Task: estimate the DFT (r2SCAN) result for K2 Mn5 S6 (F222).
Answer: formation energy -1.2 eV per atom

Q: What does r2SCAN+rVV10 give for F5 Pa1 (I422)?
A: The formation energy is -3.9 eV per atom.

Q: What does DFT (r2SCAN) give for Ba1 Os2 P2 (I4/mmm)?
A: The formation energy is -0.8 eV per atom.

Q: What does DFT (PBE) give for Ag1 S2 (Pnnm)?
A: The formation energy is 0.0 eV per atom.

Q: What does r2SCAN+U give for O2 U1 (Cmc2_1)?
A: The formation energy is -3.5 eV per atom.
In the lab, O2 U1 (cubic, Fm-3m) shows a formation enthalpy of -1085 kJ/mol (298 K).

Task: estimate the r2SCAN+rVV10 result for B15 O13 S9 Si2 (P-1).
Answer: formation energy -1.6 eV per atom

Q: What does r2SCAN+rVV10 give for ThVB4 (Cmmm)?
A: The formation energy is -0.7 eV per atom.

Task: estimate the DFT (r2SCAN) result for wurtzite BN.
Answer: formation energy -1.3 eV per atom
In the lab, it shows a formation enthalpy of -263.2 kJ/mol (powder, 298.15 K, fluorine bomb calorimetry).

Task: estimate the r2SCAN+U result for Mn2 O9 Ta2 (P1).
Answer: formation energy -2.5 eV per atom

Task: estimate the r2SCAN+D4 result for Br2 S2 (Aea2).
Answer: formation energy 0.0 eV per atom

Q: What does DFT (r2SCAN) give for Cu3 Se3 Y1 (R-3)?
A: The formation energy is -0.9 eV per atom.

Task: estimate the DFT (PBE) result for Ca1 Pt1 Si1 (P6_3/mmc).
Answer: formation energy -0.9 eV per atom

Task: estimate the DFT (PBE) result for Ag1 Sb1 Sc2 Te2 (P3m1).
Answer: formation energy -0.8 eV per atom

Task: estimate the r2SCAN+U result for NiCrF6 (R-3).
Answer: formation energy -2.5 eV per atom

Q: What does r2SCAN+rVV10 give for Ac1 Ce1 F6 (P2_1/m)?
A: The formation energy is -4.5 eV per atom.

Task: estimate the r2SCAN+rVV10 result for Cl4 S2 Se8 (P1).
Answer: formation energy -0.1 eV per atom

Q: What does DFT (PBE) give for Cs1 F3 Pd1 (Pm-3m)?
A: The formation energy is -1.8 eV per atom.

Task: estimate the r2SCAN+rVV10 result for double perovskite Cs2AgGaBr6.
Answer: formation energy -1.3 eV per atom

Q: What does DFT (r2SCAN) give for V1 Zn3 (P4/mmm)?
A: The formation energy is -0.1 eV per atom.

Q: What does DFT (r2SCAN) give for Cl1 Ne1 O4 Rb1 (P6_3mc)?
A: The formation energy is -0.6 eV per atom.

Q: What does DFT (PBE) give for Mn1 Na1 P1 (P4/nmm)?
A: The formation energy is -0.5 eV per atom.

Q: What does r2SCAN+rVV10 give for Au3 Na1 S2 (R-3m)?
A: The formation energy is -0.4 eV per atom.

Task: estimate the DFT (r2SCAN) result for Ag3 O3 Tl1 (P2_1/c).
Answer: formation energy -0.3 eV per atom

Task: estimate the DFT (r2SCAN) result for Hf3Nb6Se (Cmcm).
Answer: formation energy -0.2 eV per atom